Simulation summary

We ran r2SCAN+U+rVV10 on MnNbI6 (P-31m) and found that its energy above competing phases is 30 meV/atom. We ran G₀W₀@r2SCAN on Ag2TiBr6 (P-31m) (start: r²SCAN) and found that its least direct gap by G0W0 from r2SCAN is 1.87 eV and its excess of the least direct gap over the band gap by G0W0 from r2SCAN is 0.14 eV. We ran r2SCAN+rVV10 on CrO2H (Pca21) and found that its theoretical band gap is 2.7 eV. In the lab, CrO2H (phase not stated) shows an optical gap of 3.0 eV (n-type inner layer of passive film on Cr, pH 8.5 buffer, photocurrent spectroscopy). When CoK3F6 (C2/m) is calculated with r2SCAN+U (remark: the magnetic order is undecided), the net moment is 0.0 μB per atom. When K2CuPdCl5 (P4/mmm) is calculated with DFT (r2SCAN), the net moment is 0.0 μB per atom. We ran r2SCAN+rVV10 on Li2CeCl6 (P-31m) and found that its density is 2.83 g/cm³, its energy above competing phases is 20 meV/atom and its cohesive energy is 3.92 eV/atom. We ran HSEsol on PbCl2-type ThS2 (Pnma) and found that its energy of formation is -2.3 eV per atom. Experiment gives it a formation enthalpy of -626 kJ/mol, or -2.163 eV/atom (298.15 K). We ran DFT (r2SCAN) on TaFeMn3CdO8 (R3m) and found that its largest atomic moment is 3.96 μB, its magnetisation is 0.68 T and its lead of parallel spins over the best other order is -188.1 meV per magnetic atom. We ran r2SCAN+U on NiDy2O4 (Cmce) and found that its density is 8.81 g/cm³ and its energy above competing phases is 127 meV/atom. We ran DFT (r2SCAN) on Na3GeO3 (R-3) and found that its energy of formation is -1.8 eV per atom. When MgCs2H4 (I4/mmm) is calculated with G₀W₀@r2SCAN, the theoretical excess of the least direct gap over the band gap by G0W0, before the exciton is 0.25 eV. We ran DFT (PBE) on NiHfSi (Pnma) and found that its density is 9.97 g/cm³, its energy above competing phases is -47 meV/atom, its cohesive energy is 6.13 eV/atom and its states at Fermi level is 0.15 per eV per atom. We ran r2SCAN+U+rVV10 on NiO3H3 (C2) and found that its density is 3.56 g/cm³ and its energy above competing phases is 46 meV/atom. We ran r2SCAN+rVV10 on Pb2Tl2Te3 (I213) and found that its energy of formation is -0.4 eV per atom. We ran DFT (PBE) on half-Heusler SnCuMg and found that its volume is 20 Å³ per atom. As measured, it has a volume of 20.09 Å³/atom (diffraction). We ran DD-r2SCANH with spin-orbit coupling on Sc2HgO4 (C2/m) and found that its excess of the least direct gap over the band gap by DD-r2SCANH is 0.06 eV. When ZnMgSb (P-3m1) is calculated with hybrid DFT (HSE06), the net moment is 0.0 μB per atom. When FeHfB2O6 (P-1) is calculated with r2SCAN+U, the density is 5.81 g/cm³. We ran r2SCAN+U on MnLi2SiO4 (Pc) and found that its net moment is 0.0 μB per atom. We ran DFT (r2SCAN) on Nb3Sr2O9 (P4/mmm) and found that its density is 5.22 g/cm³, its energy above competing phases is 13 meV/atom, its cohesive energy is 6.58 eV/atom and its states at Fermi level is 0.26 per eV per atom. When Mo2SnO8 (P-3m1) is calculated with r2SCAN+rVV10, the energy of formation is -2.0 eV per atom. We ran DFT (r2SCAN) on Pd3MgSrGe (P-6m2) and found that its density is 7.31 g/cm³, its cohesive energy is 3.96 eV/atom and its states at Fermi level is 0.30 per eV per atom. We ran DFT (PBE) on MgF2 (P63/mmc) and found that its density is 1.00 g/cm³, its energy above competing phases is 152 meV/atom and its cohesive energy is 4.64 eV/atom. As measured, MgF2 (P42/mnm) has a cohesive energy of 1471 kJ/mol (atomization energy of the solid, per formula unit). As measured, MgF2 (sellaite, P42/mnm) has a density of 3.18 g/cm³. We ran hybrid DFT (HSE06) on LiSr2AlO4 (Cmc21) and found that its theoretical least direct gap is 4.75 eV.